Compound & Space group & Theory & Remark & Result & measured \\
\hline
GdWO4Cl & C2/m & r2SCAN and HSE06 & - & clamped-ion dielectric permittivity ε(∞) 3.26; ionic part of the relative permittivity 5.34; index of refraction 1.81; birefringence magnitude 0.098; sub-gap reflectivity R 0.082; electronic polarizability αe 12.9 Å³ per formula unit & - \\
InSb4F13 & I-4 & r2SCAN meta-GGA & - & clamped-ion dielectric permittivity ε(∞) 2.86; index of refraction 1.69; birefringence magnitude 0.031; sub-gap reflectivity R 0.066; electronic polarizability αe 27.3 Å³ per formula unit; maximum polar LO phonon wavenumber 582 cm⁻¹ & - \\
Sr2FeAuO6 & C2/m & HSE06 hybrid DFT & - & clamped-ion dielectric permittivity ε(∞) 7.67; index of refraction 2.77; birefringence magnitude 0.043; sub-gap reflectivity R 0.220; electronic polarizability αe 20.3 Å³ per formula unit & - \\
K2FeP2S6 & P2_1/c & r2SCAN and HSE06 & - & clamped-ion dielectric permittivity ε(∞) 4.00; ionic part of the relative permittivity 4.78; index of refraction 2.00; birefringence magnitude 0.333; sub-gap reflectivity R 0.111; electronic polarizability αe 32.3 Å³ per formula unit & - \\
CuV4O11 & Cm & r2SCAN and HSE06 & has imaginary modes & clamped-ion dielectric permittivity ε(∞) 5.34; index of refraction 2.31; birefringence magnitude 0.297; sub-gap reflectivity R 0.157; electronic polarizability αe 25.9 Å³ per formula unit; maximum polar LO phonon wavenumber 1044 cm⁻¹ & - \\
LaAgTeS & R-3m & r2SCAN and r2SCAN+rVV10 & - & clamped-ion dielectric permittivity ε(∞) 7.95; ionic part of the relative permittivity 7.36; index of refraction 2.82; birefringence magnitude 0.003; sub-gap reflectivity R 0.227; electronic polarizability αe 18.5 Å³ per formula unit & - \\
CaLaO(BO3) & Pnma & r2SCAN meta-GGA & - & clamped-ion dielectric permittivity ε(∞) 3.19; ionic part of the relative permittivity 8.93; index of refraction 1.79; birefringence magnitude 0.027; sub-gap reflectivity R 0.080; electronic polarizability αe 10.2 Å³ per formula unit & - \\
potassium tetrafluoroargentate(III) (KAgF4) & I4/mcm & HSE06 hybrid DFT & - & clamped-ion dielectric permittivity ε(∞) 2.30; index of refraction 1.52; birefringence magnitude 0.064; sub-gap reflectivity R 0.042; electronic polarizability αe 7.14 Å³ per formula unit & - \\
LuNb6Cl18 & R-3 & HSE06 hybrid DFT & - & clamped-ion dielectric permittivity ε(∞) 4.26; index of refraction 2.06; birefringence magnitude 0.017; sub-gap reflectivity R 0.120; electronic polarizability αe 76.7 Å³ per formula unit & - \\
BaSrTaN3 & C2/c & HSE06 hybrid DFT & - & clamped-ion dielectric permittivity ε(∞) 5.93; index of refraction 2.44; birefringence magnitude 0.255; sub-gap reflectivity R 0.175; electronic polarizability αe 15.6 Å³ per formula unit & - \\
BiCu2O2(AsO4) & Pnma & r2SCAN and HSE06 & - & clamped-ion dielectric permittivity ε(∞) 4.38; index of refraction 2.09; birefringence magnitude 0.116; sub-gap reflectivity R 0.125; electronic polarizability αe 15.7 Å³ per formula unit; maximum polar LO phonon wavenumber 905 cm⁻¹ & - \\
Ag2AsPSe4 & P1 & r2SCAN and r2SCAN+rVV10 & - & clamped-ion dielectric permittivity ε(∞) 8.11; ionic part of the relative permittivity 1.64; index of refraction 2.85; birefringence magnitude 0.419; sub-gap reflectivity R 0.231; electronic polarizability αe 34.4 Å³ per formula unit & - \\
α-uranyl hydroxide & - & HSE06 hybrid DFT & - & clamped-ion dielectric permittivity ε(∞) 3.49; index of refraction 1.87; birefringence magnitude 0.042; sub-gap reflectivity R 0.092; electronic polarizability αe 7.95 Å³ per formula unit & UO2(OH)2 (β, Pbca): refractive index 1.78 (at 589 nm, greatest principal value) \\
Sr3MnSn2O9 & P-3m1 & HSE06 hybrid DFT & - & clamped-ion dielectric permittivity ε(∞) 4.51; index of refraction 2.12; birefringence magnitude 0.017; sub-gap reflectivity R 0.130; electronic polarizability αe 24.2 Å³ per formula unit & - \\
K2SnAs2S6 & P-3 & HSE06 hybrid DFT & - & clamped-ion dielectric permittivity ε(∞) 5.33; index of refraction 2.31; birefringence magnitude 0.565; sub-gap reflectivity R 0.157; electronic polarizability αe 39.1 Å³ per formula unit & - \\
C-type terbium sesquioxide & - & HSE06 hybrid DFT & - & clamped-ion dielectric permittivity ε(∞) 3.62; index of refraction 1.90; birefringence magnitude 0.000; sub-gap reflectivity R 0.097; electronic polarizability αe 8.46 Å³ per formula unit & electronic permittivity 4.5 (cubic C-type), refractive index 1.964 (at 589 nm) \\
Y2CF2 & P-3m1 & HSE06 hybrid DFT & - & clamped-ion dielectric permittivity ε(∞) 5.62; index of refraction 2.37; birefringence magnitude 0.558; sub-gap reflectivity R 0.165; electronic polarizability αe 10.6 Å³ per formula unit & - \\
Na3RuH7 & P4_2/mnm & HSE06 hybrid DFT & - & clamped-ion dielectric permittivity ε(∞) 3.14; index of refraction 1.77; birefringence magnitude 0.023; sub-gap reflectivity R 0.078; electronic polarizability αe 11.7 Å³ per formula unit & - \\
sodium yttrium sulfide (NaYS2) & R-3m & HSE06 hybrid DFT & - & clamped-ion dielectric permittivity ε(∞) 4.59; index of refraction 2.14; birefringence magnitude 0.230; sub-gap reflectivity R 0.132; electronic polarizability αe 11.8 Å³ per formula unit & - \\
MnZrF6·5H2O & C2 & r2SCAN+U+rVV10 and HSE06 & - & clamped-ion dielectric permittivity ε(∞) 2.20; ionic part of the relative permittivity 4.58; index of refraction 1.48; birefringence magnitude 0.027; sub-gap reflectivity R 0.038; electronic polarizability αe 14.4 Å³ per formula unit & - \\
Bi2Ge3S6 & C2/m & r2SCAN meta-GGA & has imaginary modes & clamped-ion dielectric permittivity ε(∞) 13.5; index of refraction 3.68; birefringence magnitude 0.307; sub-gap reflectivity R 0.328; electronic polarizability αe 51.3 Å³ per formula unit; maximum polar LO phonon wavenumber 298 cm⁻¹ & - \\
SmSF & P4/nmm & r2SCAN meta-GGA & - & clamped-ion dielectric permittivity ε(∞) 5.37; ionic part of the relative permittivity 9.61; index of refraction 2.32; birefringence magnitude 0.281; sub-gap reflectivity R 0.158; electronic polarizability αe 7.31 Å³ per formula unit & - \\
β-barium metaphosphate & - & r2SCAN meta-GGA & - & clamped-ion dielectric permittivity ε(∞) 2.66; ionic part of the relative permittivity 5.00; index of refraction 1.63; birefringence magnitude 0.005; sub-gap reflectivity R 0.057; electronic polarizability αe 10.8 Å³ per formula unit & BaP2O6 (amorphous): refractive index 1.5899 (at 546.1 nm) \\
Ca2SnSe3 & P-3m1 & r2SCAN and r2SCAN+rVV10 & - & clamped-ion dielectric permittivity ε(∞) 7.38; ionic part of the relative permittivity 22.2; index of refraction 2.72; birefringence magnitude 0.143; sub-gap reflectivity R 0.213; electronic polarizability αe 25.8 Å³ per formula unit & - \\
InGa3O6 & Cm & r2SCAN meta-GGA & - & clamped-ion dielectric permittivity ε(∞) 3.88; ionic part of the relative permittivity 9.99; index of refraction 1.97; birefringence magnitude 0.055; sub-gap reflectivity R 0.107; electronic polarizability αe 13.7 Å³ per formula unit & - \\
CoTiV4O12 & C2 & r2SCAN+U and HSE06 & - & clamped-ion dielectric permittivity ε(∞) 4.48; ionic part of the relative permittivity 18.9; index of refraction 2.12; birefringence magnitude 0.133; sub-gap reflectivity R 0.129; electronic polarizability αe 31.2 Å³ per formula unit & - \\
rubidium beryllium fluoroborate (RbBe2(BO3)F2) & R-3c & HSE06 hybrid DFT & - & clamped-ion dielectric permittivity ε(∞) 2.13; index of refraction 1.46; birefringence magnitude 0.073; sub-gap reflectivity R 0.035; electronic polarizability αe 7.34 Å³ per formula unit & RbBe2(BO3)F2 (R32): size of the birefringence 0.078 (at 400 nm) \\
Sc2Te3 & P-31c & r2SCAN and r2SCAN+rVV10 & - & clamped-ion dielectric permittivity ε(∞) 12.1; ionic part of the relative permittivity 10.8; index of refraction 3.48; birefringence magnitude 0.032; sub-gap reflectivity R 0.307; electronic polarizability αe 28.2 Å³ per formula unit & - \\
Cu3VO6 & Cmc21 & HSE06 hybrid DFT & - & clamped-ion dielectric permittivity ε(∞) 4.81; index of refraction 2.19; birefringence magnitude 0.497; sub-gap reflectivity R 0.140; electronic polarizability αe 16.6 Å³ per formula unit & - \\
Zn2InGaO5 & P6_3/mmc & HSE06 hybrid DFT & - & clamped-ion dielectric permittivity ε(∞) 3.74; index of refraction 1.93; birefringence magnitude 0.010; sub-gap reflectivity R 0.101; electronic polarizability αe 12.0 Å³ per formula unit & - \\
CoGe & Pnma & r2SCAN+U and PBEsol+U & - & clamped-ion dielectric permittivity ε(∞) 31.6; ionic part of the relative permittivity 13.1; index of refraction 5.62; birefringence magnitude 0.774; sub-gap reflectivity R 0.487; electronic polarizability αe 5.96 Å³ per formula unit & - \\
AgTeO3 & P21/m & HSE06 hybrid DFT & - & clamped-ion dielectric permittivity ε(∞) 4.57; index of refraction 2.14; birefringence magnitude 0.127; sub-gap reflectivity R 0.132; electronic polarizability αe 8.97 Å³ per formula unit & - \\